First-principles data

hexagonal Ta5Al3C (10-10) surface in P6_3/mcm, No. 193 / r2SCAN / energy of hydrogen adsorption with the regularized-restored SCAN (r²SCAN) functional -0.90 eV / OH adsorption energy using the regularized-restored SCAN (r²SCAN) functional -1.655 eV / ΔE(H*) − ΔE(OH*) computed with r2SCAN 0.75 eV
rhombohedral GaSn6Te8 (0001) surface in R-3, No. 148 / r²SCAN+rVV10 / workfunction 5.10 eV
monoclinic Ag2ZnIn2S5 in Cm, No. 8, Sb replacing S (Sb_S) / the study of a defect (r²SCAN, against HSE06's band edges) / defect formation energy for a midgap Fermi level, minimized over the allowed atomic chemical potentials 1.23 eV
Ni32B in Pm-3m, no spin / r2SCAN / calculated bandgap 0.00 eV
wurtzite-stannite Cu2CdGeS4 / an optimally tuned hybrid (PBE-based) / optimally tuned α_SR 26.0 % / ⟨r²⟩ − ⟨r⟩² of the Wannier function used for tuning 0.63 Å²
CrGeTe3 in R-3 / rev-vdW-DF2 / heat of formation -0.12 eV per atom
BaCaTi2O6 in Amm2 / r²SCAN+rVV10 / density 4.93 g/cc / ΔE vs. competing phases 37 meV/atom / E_coh 6.60 eV per atom
rhombohedral Ca4ZnSe5 in R3m, No. 160 / r²SCAN+rVV10 / mean atomic volume 32.1 A^3/atom
tetragonal Ba2TiO4 in I4/mmm, No. 139 / r²SCAN+rVV10 / B_0 120 GPa
monoclinic Sr2ErBiO6 in P2_1/c, No. 14 / r2SCAN / density 7.34 g/cc / ΔE vs. competing phases -52 meV/atom
orthorhombic LaMgNi2 in Pmma, No. 51 / PBEsol / net magnetization 0.00 Bohr magnetons per atom
monoclinic Sc3MoN4 in C2/m, No. 12 / r2SCAN / density 5.44 g/cc / ΔE vs. competing phases 11 meV/atom / E_coh 6.38 eV per atom
tetragonal Cd8PbGe7P16 in I-4, No. 82 / r²SCANh / net magnetization 0.00 Bohr magnetons per atom
hexagonal Li2GeS3 in P6_1, No. 169 / r2SCAN / net magnetization 0.00 Bohr magnetons per atom
orthorhombic CsCuSe4 in P2_12_12_1, No. 19 / HSE06 / calculated direct gap E_g^dir 2.01 eV / calculated E_gap with SO coupling 1.91 eV
MgAgAs-type ScAuSn / r²SCAN+rVV10 / net magnetization 0.00 Bohr magnetons per atom
PbSn3Te4 in Pm-3m / HSEsol / calculated direct gap E_g^dir 0.11 eV / density 7.03 g/cc / ΔE vs. competing phases 6 meV/atom
monoclinic Ba8Bi4O17 (001) surface in Cm, No. 8 / r²SCAN+rVV10 (remark: may be polar) / E_surf 0.99 J m-2
Sm2Sn2O7 in Fd-3m / r2SCAN / heat of formation -2.83 eV per atom [lab value: formation enthalpy -3059 kJ/mol (drop solution calorimetry with the oxides' enthalpies)]
YFe2Al in P63/mmc / r2SCAN / average surface energy of the equilibrium crystal shape 1.63 J m-2 / largest {hkl} Wulff area fraction 33 % / flatness of the minimum-surface-energy crystal shape 1 / elongation of the Wulff shape 1.051 / sphericity (Wulff construction) 0.97 / energy of formation of a 5 nm nanocrystal 0.020 eV per atom
wurtzite-derived MgGeN2, neutral N vacancy (V_N) / r²SCAN+rVV10 / vacancy formation energy of the most electronegative element 3.62 eV / net magnetic moment of the vacancy supercell relative to the pristine supercell 1 μB
orthorhombic Cu2GeTe3 (011) surface in Imm2, No. 44 / r2SCAN / E_surf 0.40 J m-2
tetragonal Hf3P in P4_2/n, No. 86, nonmagnetic calculation / r2SCAN / mean atomic volume 18.9 A^3/atom
orthorhombic SrYAgSe3 in Cmcm, No. 63 / r2SCAN / net magnetization 0.00 Bohr magnetons per atom
LiSbF6 in R-3 / r2SCAN / density 3.94 g/cc / ΔE vs. competing phases -151 meV/atom / E_coh 3.88 eV per atom
AgSbSe in Pnma / HSE06 / calculated direct gap E_g^dir 0.61 eV / calculated E_gap with SO coupling 0.46 eV
triclinic Ca3Al2TiSi3O13F2 in P-1, No. 2 / r2SCAN / B_0 139 GPa
triclinic Tl2CN2 in P-1, No. 2 / DD-RSH-CAM with spin-orbit coupling / calculated difference between the lowest direct and fundamental band gaps (E_dir − E_g) in DD-RSH-CAM 0.27 eV
orthorhombic Cs2GeTe4 (101) surface in Pnma, No. 62 / the study of adsorption in HSE06 (starting from r²SCAN+rVV10's structures) (remark: at this coverage) / energy of hydrogen adsorption with the Heyd–Scuseria–Ernzerhof (HSE06) functional 0.63 eV
cubic CaNb2O6 (100) surface in Pm-3, No. 200 / r²SCAN+rVV10 (remark: about 0.8 eV more on a face of like energy; a learned potential puts a cut that couldn't be used 0.11 J/m² lower; the crystal distorts in a learned potential) / semilocal electron affinity χ = E_vac − E_C 4.59 eV / VBM depth below vacuum (semi-local functional) 6.92 eV
tetragonal Ag2SeF6 in P4_2/mnm, No. 136 / HSE06 / net magnetization 0.00 Bohr magnetons per atom
tetragonal InGa3(NO2)4(NO3)16 in I-4, No. 82 / HSE06+D3 / mean atomic volume 13.3 A^3/atom